Q: What does HSEsol give for ScMnCl$_{5}$ [C2/c, No. 15] (spins parallel)?
A: The net spin moment is 0.7 μB/atom.

Task: estimate the r2SCAN result for Nb$_{2}$WCo$_{5}$Ni$_{4}$ [Pmm2, No. 25].
Answer: net spin moment 0.1 μB/atom

Task: estimate the PBEsol result for RaMnSeO$_{6}$ [P312, No. 149] (at 6 GPa).
Answer: net spin moment 0.3 μB/atom

Task: estimate the r2SCAN result for Cs2RhCl2Br4 [I4/mmm].
Answer: net spin moment 0.1 μB/atom

Task: estimate the HSE06 result for CoRhCl6 [R-3] (at 6 GPa).
Answer: net spin moment 0.5 μB/atom

Q: What does HSE06 give for PtPdCo$_{6}$Si$_{4}$ [Pm, No. 6]?
A: The net spin moment is 0.6 μB/atom.

Task: estimate the HSE06 result for Ba2IrNiO6 [Fm-3m].
Answer: net spin moment 0.5 μB/atom

Q: What does PBEsol give for CeZrSbO6 [P312]?
A: The net spin moment is 0.1 μB/atom.

Q: What does OFR2 give for Co$_{3}$Ni [R$\bar{3}$m, No. 166] (+1.5% biaxial strain in the (0001) plane)?
A: The net spin moment is 1.4 μB/atom.

Task: estimate the r2SCAN result for ScCrO$_{4}$ [I4$_{1}$/amd, No. 141] (started as Fddd).
Answer: net spin moment 0.2 μB/atom

Task: estimate the PBEsol+SOC result for La$_{2}$NiVO$_{6}$ [R$\bar{3}$, No. 148] (at 4.5 GPa).
Answer: net spin moment 0.1 μB/atom

In the lab, Co0.25Pt0.75 (Pm-3m) shows a saturation moment per atom of 0.61 μB.
Task: estimate the PBEsol result for CoPt3 [C2/m] (spins up-up-down).
Answer: net spin moment 0.2 μB/atom

Task: estimate the HSE06 result for MnCoZn$_{2}$ [I4/mmm, No. 139] (at 3 GPa).
Answer: net spin moment 1.4 μB/atom

Task: estimate the HSE06 result for TbMnSb$_{2}$ [P4/nmm, No. 129] (-1.2% biaxial strain in the (001) plane).
Answer: net spin moment 1.6 μB/atom

Task: estimate the MVS result for V$_{3}$Mn$_{4}$Si [R$\bar{3}$m, No. 166] (remark: doubtful).
Answer: net spin moment 0.5 μB/atom

Q: What does LDA give for HfFePd6 [P4/mmm] (-2.4% biaxial strain in the (001) plane)?
A: The net spin moment is 0.5 μB/atom.

Q: What does r2SCAN give for Ti$_{4}$MnSe$_{8}$ [C2/m, No. 12]?
A: The net spin moment is 0.3 μB/atom.

Q: What does mBEEF give for CrRhNi$_{2}$ [F222, No. 22] (+1.2% biaxial strain in the (001) plane)?
A: The net spin moment is 0.2 μB/atom.

Measurements on RbNiF3 (6H, P63/mmc) find a saturation moment per atom of 0.152 μB.
Q: What does r2SCAN give for cubic RbNiF$_{3}$ [Pm$\bar{3}$m, No. 221]?
A: The net spin moment is 0.0 μB/atom.

Task: estimate the PBEsol result for CrAu5 [C2/m] (+2% uniaxial strain along [001], other dimensions held).
Answer: net spin moment 0.0 μB/atom

Task: estimate the PBEsol+SOC result for Zr5FeZn4 [P4/mmm].
Answer: net spin moment 0.1 μB/atom

Task: estimate the r2SCAN result for CsNaMnCl$_{4}$Br$_{2}$ [I$\bar{4}$m2, No. 119].
Answer: net spin moment 0.3 μB/atom

Task: estimate the r2SCAN result for Mn$_{2}$Co$_{3}$Sn [P$\bar{3}$m1, No. 164].
Answer: net spin moment 1.5 μB/atom

Task: estimate the HSE06 result for Mn$_{3}$Si$_{2}$Te$_{6}$ [P$\bar{3}$1c, No. 163] (at 3 GPa) (remark: not the ground state).
Answer: net spin moment 1.3 μB/atom

Q: What does PBEsol+SOC give for SmMn$_{2}$Ga$_{2}$ [I4/mmm, No. 139] (remark: not the ground state)?
A: The net spin moment is 2.1 μB/atom.

Q: What does LDA give for ZrCrAl$_{6}$ [P4/mmm, No. 123]?
A: The net spin moment is 0.2 μB/atom.

Task: estimate the r2SCAN result for hexagonal URu3B2 (uranium ruthenium boride) [P6/mmm].
Answer: net spin moment 0.2 μB/atom

Task: estimate the PBEsol result for ZrNi$_{7}$ [P$\bar{6}$m2, No. 187].
Answer: net spin moment 0.1 μB/atom

Q: What does HISS give for Cr$_{3}$Au$_{7}$ [C2/m, No. 12] (remark: not the ground state)?
A: The net spin moment is 1.4 μB/atom.

Task: estimate the r2SCAN result for Co$_{2}$NiAg$_{3}$ [P3m1, No. 156] (+1% biaxial strain in the (0001) plane).
Answer: net spin moment 0.7 μB/atom

In the lab, Fe (fcc, Fm-3m) shows a saturation moment per atom of 2.5 μB (film, metastable fcc, epitaxial, high-spin, lattice constant 3.65 A).
Task: estimate the AM05 result for fcc Fe [Fm$\bar{3}$m, No. 225] (-1% uniaxial strain along [110]).
Answer: net spin moment 2.4 μB/atom

Task: estimate the r2SCAN result for Pt5Ni [Cmmm].
Answer: net spin moment 0.4 μB/atom